Simulation summary

According to DFT (PBE), a free-standing 2D crystal of HfSn2Te3S2Se (remark: doubtful) has a work function of 5.37 eV.
At the DFT (PBE) level, the (1 1 0) face of rock-salt HfC (Fm-3m, No. 225) (t_film = 11.5 Å) shows a work function of 3.69 eV. In experiments on HfC (Fm-3m), the work function is 4.63 eV.
According to HSE06+D3(BJ), a (010) slab of CaSb2 (thickness ≈ 9 Å, Cd substituted for the outermost Ca) (remark: doubtful: this k-mesh is coarse for a metal) has a work function of 4.37 eV.
At the AM05 level, the (10-10) face of Zr2BC (R-3m, No. 166) (t_film = 3.9 Å) shows a work function of 3.23 eV.
At the DFT (PBE) level, the (110) surface of RuPt4 (I4/mmm) (3.9 Å film) shows a work function of 5.62 eV.
According to DFT (r2SCAN), the (0 1 0) face of TiTaGe2 (Amm2, No. 38) (t_film = 4.5 Å) has a work function of 3.52 eV.
At the DFT (r2SCAN) level, the (1 0 0) face of TaWMo (Fmm2, No. 42) (t_film = 7.9 Å) shows a work function of 4.07 eV.
According to DFT (PBEsol), the (1 0 0) face of Hf2Ag (I4/mmm, No. 139) (t_film = 8.0 Å) has a work function of 3.07 eV.
At the DFT (PBE) level, a (001) slab of Au3Ag2 (slab thickness ca. 7 Å, Miller indices {110} in the underlying cubic lattice, Cu substitution at the outermost Ag positions) shows a work function of 4.43 eV.
According to rev-vdW-DF2, the (10-10) face of ScAgGe (P-62m, No. 189) (t_film = 9.8 Å) has a work function of 4.50 eV.
According to DFT (PBEsol), the (0 0 1) face of fcc Au (t_film = 12.4 Å) has a work function of 5.21 eV. In the lab, it shows a work function of 5.47 eV (fcc, single crystal, (001) face).
At the DFT (PBE) level, the (1 1 0) face of fluorite-type NiSi2 (t_film = 13.5 Å) shows a work function of 4.68 eV. Experimentally, NiSi2 (Fm-3m) has a work function of 5.03 eV.
At the PW91 level, the (1 1 1) face of fluorite-type PtAl2 (t_film = 3.4 Å) shows a work function of 4.24 eV.
According to DFT (PBEsol), a (001) slab of ScSb (thickness ≈ 12 Å, Al substituted for the outermost Sc) has a work function of 5.06 eV.
At the PBE+D3(BJ) level, a free-standing 2D crystal of HfVS4 (P2/m, No. 10) (4L) shows a work function of 5.83 eV.
According to vdW-DF-C09, the (100) surface of VSnO4 (Cmmm) (9.7 Å film) (remark: doubtful) has a work function of 6.73 eV.
At the DFT (PBE) level, the (1 1 0) face of ScCoTe (F-43m, No. 216) (t_film = 6.4 Å) shows a work function of 3.52 eV.
According to DFT (PBEsol), the (0 1 0) face of MnP-type PdGe (t_film = 5.3 Å) has a work function of 4.52 eV.
According to DFT (r2SCAN), the (1 1 1) face of Rb2SbCl6 (Fm-3m, No. 225) (t_film = 5.8 Å) has a work function of 5.27 eV.
At the DFT (r2SCAN) level, a (001) slab of Ag2CuAl2 (~9 Å slab cut parallel to {110} of the tetragonal parent structure, with Au occupying the outermost Ag sites) shows a work function of 4.54 eV.
According to DFT (LDA), the (010) surface of PtPdSi2 (P21/m) (5.3 Å film) has a work function of 4.97 eV.
According to PBE+rVV10L, a free-standing 2D crystal of 3R-TaS2 (R3m, No. 160) (3L) has a work function of 5.98 eV. When TaS2 (P63/mmc) is measured, the work function is 5.6 eV.
According to DFT (PBEsol), the (11-20) face of SrAlSi (P-6m2, No. 187) (t_film = 4.2 Å) has a work function of 3.46 eV.
According to r2SCAN+rVV10, a free-standing 2D crystal of LaI2 (I4/mmm, No. 139) (2L) has a work function of 3.91 eV.